DFT results

formula  space group  theory  highest atomic fraction in aqueous or gaseous species (excluding O and H atoms) at pH 1 over the potential range −0.7 to 0.7 V [%]  Pilling–Bedworth ratio for the O-containing solids formed at the material's least stable point from −0.7 to 0.7 V at pH 1  largest thermodynamic driving force for aqueous decomposition at pH 1 over the −0.7 to 0.7 V potential window [eV per atom]
thallium(I) metaborate  P2_1  a Pourbaix diagram (r2SCAN, with tabulated energies of ions and oxides)  100  0.0  0.79